## orthorhombic YAuAgGa intermetallic [No. 44]
DFT-PBEsol results
cell parameter a: 4.748 Å
lattice parameter b: 4.765 Å
lattice parameter c: 6.726 Å
ρ_calc: 10.11 g/cm^3
mean NN distance: 2.906 Å
average distance from Ga to its 8 nearest neighbors: 2.913 Å

## trigonal NbMoSe₃Te [No. 164], sulfur at the selenium position (S_Se) (site 3 of 3), 1 in 18
r2SCAN+rVV10 results
cell parameter a: 3.431 Å
lattice parameter c: 26.59 Å
average distance from the dopant site to its 3 nearest neighbors: 2.436 Å
relative change in volume per atom: -0.498 %

## Sn2TeSe6, sheet
DFT-HSE06 results
cell parameter a: 3.861 Å
lattice parameter b: 20.02 Å
geometric thickness (center to center of the outermost atoms): 3.245 Å

## IrCoCuAl intermetallic, (110)-cut slab, about 8 Å thick
DFT-PBEsol results
cell parameter a: 4.104 Å
lattice parameter b: 5.804 Å
mean NN distance: 2.487 Å
geometric thickness (center to center of the outermost atoms): 6.684 Å

## tetragonal hafnium telluride Hf₃Te₂ [No. 139], scandium at the hafnium position (Sc_Hf) (10-fold site), 1 in 15
r2SCAN+D3(BJ) results
cell parameter a: 3.686 Å
lattice parameter c: 18.16 Å
average distance from the dopant site to its 10 nearest neighbors: 3.108 Å
relative change in volume per atom: 0.117 %

## MnFe2Si [Fm-3m]
DFT-PBEsol results
cell parameter a: 5.521 Å
experiment: a = 5.664 Å (L2_1 full Heusler, 300 K, powder XRD)

## chalcopyrite MgSiAs2 [I-42d], Ir substituting for Mg, 1 in 10
DFT-r2SCAN results
cell parameter a: 5.900 Å
lattice parameter c: 10.63 Å
average distance from the dopant site to its 4 nearest neighbors: 2.414 Å
relative change in volume per atom: -1.122 %

## hcp Ni [P63/mmc]
DFT-r2SCAN results
cell parameter a: 2.441 Å
lattice parameter c: 4.079 Å
experiment: a = 2.5, c = 4.09 Å (α, hcp)

## monoclinic MnGa₂S₂Se₂ [No. 5], lead at the gallium position (Pb_Ga) (site 1 of 2), 1 in 10
DFT-r2SCAN results
cell parameter a: 7.908 Å
lattice parameter b: 10.61 Å
lattice parameter c: 5.594 Å
average distance from the dopant site to its 4 nearest neighbors: 2.729 Å
relative change in volume per atom: 2.930 %

## cubic lutetium gold antimonide Lu₃Au₃Sb₄ [No. 220], phosphorus at the antimony position (P_Sb), 1 in 16
DFT-HSE06 results
cell parameter a: 9.761 Å
average distance from the dopant site to its 3 nearest neighbors: 2.580 Å
relative change in volume per atom: -1.044 %

## orthorhombic Al₃BP₃Sb [No. 38], tin at the antimony position (Sn_Sb), 1 in 4
DFT-r2SCAN results
cell parameter a: 3.813 Å
lattice parameter b: 7.591 Å
lattice parameter c: 11.07 Å
average distance from the dopant site to its 4 nearest neighbors: 2.492 Å
relative change in volume per atom: -0.020 %

## tetragonal strontium zinc germanide SrZn₄Ge₃ [No. 123], hafnium at the strontium position (Hf_Sr), 25% Hf
DFT-r2SCAN results
cell parameter a: 4.401 Å
lattice parameter c: 7.880 Å
average distance from the dopant site to its 16 nearest neighbors: 3.387 Å
relative change in volume per atom: -0.875 %

## tetragonal V₂CuPtPd₁₂ intermetallic [No. 139]
DFT-r2SCAN results
cell parameter a: 7.803 Å
lattice parameter c: 7.591 Å
ρ_calc: 11.77 g/cm^3
mean NN distance: 2.674 Å
average distance from V to its 12 nearest neighbors: 2.711 Å

## MgTa2Pd9 [P4/mmm]
DFT-r2SCAN results
cell parameter a: 3.930 Å
lattice parameter c: 11.81 Å

## monoclinic indium aluminum phosphide InAl₄P₅ [No. 8], silicon at the indium position (Si_In), 1 in 5
DFT-r2SCAN results
cell parameter a: 12.97 Å
lattice parameter b: 3.909 Å
lattice parameter c: 9.583 Å
average distance from the dopant site to its 4 nearest neighbors: 2.292 Å
relative change in volume per atom: -1.548 %

## cubic TiMoCoAl intermetallic [No. 216], niobium at the titanium position (Nb_Ti), 12.5% Nb
DFT-PBEsol results
cell parameter a: 6.077 Å
average distance from the dopant site to its 8 nearest neighbors: 2.644 Å
relative change in volume per atom: 0.364 %

## tetragonal TiIr₈ intermetallic [No. 139]
DFT-r2SCAN results
cell parameter a: 8.173 Å
lattice parameter c: 3.866 Å
ρ_calc: 20.39 g/cm^3
mean NN distance: 2.704 Å
shortest interatomic contact: 2.704 Å

## KCa2O6I [R3], Cs substituting for K, 1 in 4
DFT-r2SCAN results
cell parameter a: 5.826 Å
lattice parameter c: 15.66 Å
average distance from the dopant site to its 3 nearest neighbors: 2.685 Å
relative change in volume per atom: 2.885 %

## tetragonal MgRu₄FeGa₂ intermetallic [No. 123], aluminum at the gallium position (Al_Ga) (14-fold site), 1 in 8
DFT-PBEsol results
remark: not the ground state
cell parameter a: 4.203 Å
lattice parameter c: 6.045 Å
average distance from the dopant site to its 14 nearest neighbors: 2.784 Å
relative change in volume per atom: -0.006 %

## perovskite LaTiO₃ [No. 62]
DFT-r2SCAN results
cell parameter a: 5.603 Å
lattice parameter b: 7.893 Å
lattice parameter c: 5.555 Å
experiment: a = 5.612 Å (polycrystal, powder diffraction, on the paper's own axes)

## triclinic BiSb₅S₂Te₇ [No. 1], germanium at the antimony position (Ge_Sb) (site 2 of 5), 1 in 10
rVV10 results
cell parameter a: 4.291 Å
lattice parameter b: 10.39 Å
lattice parameter c: 11.37 Å
average distance from the dopant site to its 6 nearest neighbors: 3.082 Å
relative change in volume per atom: -0.993 %

## tetragonal HfSeTe [No. 119], arsenic at the selenium position (As_Se), 1 in 8
DFT-r2SCAN results
cell parameter a: 7.889 Å
lattice parameter c: 11.27 Å
average distance from the dopant site to its 3 nearest neighbors: 2.633 Å
relative change in volume per atom: -0.723 %

## MnCo2InN [P2/m]
DFT-r2SCAN results
remark: not the ground state
cell parameter a: 3.887 Å
lattice parameter b: 3.885 Å
lattice parameter c: 3.905 Å

## MgZrSb [P4/nmm]
DFT-r2SCAN results
cell parameter a: 4.339 Å
lattice parameter c: 7.416 Å
ρ_calc: 5.644 g/cm^3
mean NN distance: 2.935 Å
shortest interatomic contact: 2.881 Å

## MnFe6Pt3Ni4 [P4mm], Co substituting for Fe (site 4 of 6), 8.33% Co
DFT-r2SCAN results
cell parameter a: 2.668 Å
lattice parameter c: 24.68 Å
average distance from the dopant site to its 12 nearest neighbors: 2.613 Å
relative change in volume per atom: -0.450 %

## B-V₂O₅, bismuth at the vanadium position (Bi_V), 1 in 8
DFT-r2SCAN results
cell parameter a: 12.11 Å
lattice parameter b: 4.712 Å
lattice parameter c: 5.393 Å
average distance from the dopant site to its 3 nearest neighbors: 2.050 Å
relative change in volume per atom: 4.802 %

## triclinic magnesium cadmium zinc telluride Mg₂CdZn₂Te₅ [No. 1], indium at the zinc position (In_Zn) (site 1 of 2), 1 in 6
DFT-PBEsol results
cell parameter a: 4.503 Å
lattice parameter b: 4.504 Å
lattice parameter c: 18.45 Å
average distance from the dopant site to its 4 nearest neighbors: 2.922 Å
relative change in volume per atom: 2.573 %

## orthorhombic CdSnPSb [No. 24], indium at the tin position (In_Sn), 1 in 8
DFT-r2SCAN results
cell parameter a: 6.136 Å
lattice parameter b: 6.245 Å
lattice parameter c: 12.47 Å
average distance from the dopant site to its 4 nearest neighbors: 2.698 Å
relative change in volume per atom: -0.226 %

## In5Sn2 [C2/m]
DFT-PBEsol results
cell parameter a: 10.52 Å
lattice parameter b: 4.672 Å
lattice parameter c: 7.440 Å
ρ_calc: 7.442 g/cm^3
mean NN distance: 3.300 Å
β (conventional cell): 97.83 °

## rhombohedral Sb₂Te₃ [No. 166], copper at the antimony position (Cu_Sb), 7.14% Cu
r2SCAN+rVV10 results
cell parameter a: 4.242 Å
lattice parameter c: 31.29 Å
average distance from the dopant site to its 6 nearest neighbors: 3.214 Å
relative change in volume per atom: -0.938 %

## tetragonal lanthanum titanium aluminum germanide LaTiAlGe₂ [No. 119]
DFT-r2SCAN results
cell parameter a: 4.111 Å
lattice parameter c: 12.03 Å

## monoclinic yttrium copper arsenide YCuAs₂ [No. 12], aluminum at the arsenic position (Al_As) (4-fold site), 1 in 16
DFT-r2SCAN results
remark: doubtful: the cells may differ in a second way, such as a distortion that only some of them made, so their differences needn't come from the stated change
cell parameter a: 5.567 Å
lattice parameter b: 5.572 Å